| crystal | symmetry | case | theory | remark | result | lab value |
|---|---|---|---|---|---|---|
| BaSr2ZnSi2O8 | P-3m1 | -2.25% biaxial strain in (11-20), no Poisson relaxation | DFT-LDA | - | calculated smallest direct gap 4.895 eV | - |
| MoPd4 | R-3m | -1.5% biaxial strain in the (0001) plane | r2SCAN meta-GGA | - | a 2.722 angstrom; c 34.32 angstrom; mass per unit volume 11.80 g/cc; mean nearest-neighbour distance 2.722 angstrom; shortest center-to-vertex distance in the Mo coordination polyhedron 2.722 angstrom; longest Mo bond length in the first coordination shell 2.727 angstrom | - |
| La2CoSn | R3m | - | PET-OMat-S (machine-learned potential) | - | heat of formation -0.30 eV per atom | - |
| NiAuIn | F-43m | - | r2SCAN meta-GGA | - | λ 0.294; mean free path of electrons at room temperature 13.30 nm | - |
| NbPt5 | P2/m | - | DFT (PBEsol) | - | DOS within ~0.4 eV of E_F 0.782 states/eV per atom | - |
| Ba4MgCdBi4 | Cm | - | DFT (PBEsol) | - | atomic volume 38.7 Å³ per atom | - |
| CaGa2O4 (monocalcium gallate) | Cmcm | - | r2SCAN+D3(BJ)-ATM | - | heat of formation -2.45 eV per atom | - |
| La2PtCu | Amm2 | - | DFT (PBEsol) | - | atomic volume 24.2 Å³ per atom | - |
| Mg2Zn3S3Te2 | R3m | [1-100] axis strained uniaxially by -1% | DFT (PBEsol) | without LO-TO splitting | highest Γ-point phonon frequency 359 cm⁻¹ | - |
| W2Mo2S7Se | P3m1 | +0.75% (0001) biaxial strain | PET-OMAD-S+D3(BJ) (machine-learned potential) | - | energy relative to the unstrained structure 1.766 meV atom⁻¹; ⟨σ_∥⟩ (tension positive) 2.225 GPa | - |
| rutile germanium oxide | P4_2/mnm | +2% (110) biaxial strain | DFT (PBEsol) | - | atomic volume 9.8 Å³ per atom | unstrained GeO2 (P42/mnm): volume 9.21 Å³/atom (diffraction) |
| TiSi2C3 | Pmm2 | on the lattice of ZrSi2C3 | r2SCAN meta-GGA | - | calculated bandgap 1.45 eV | - |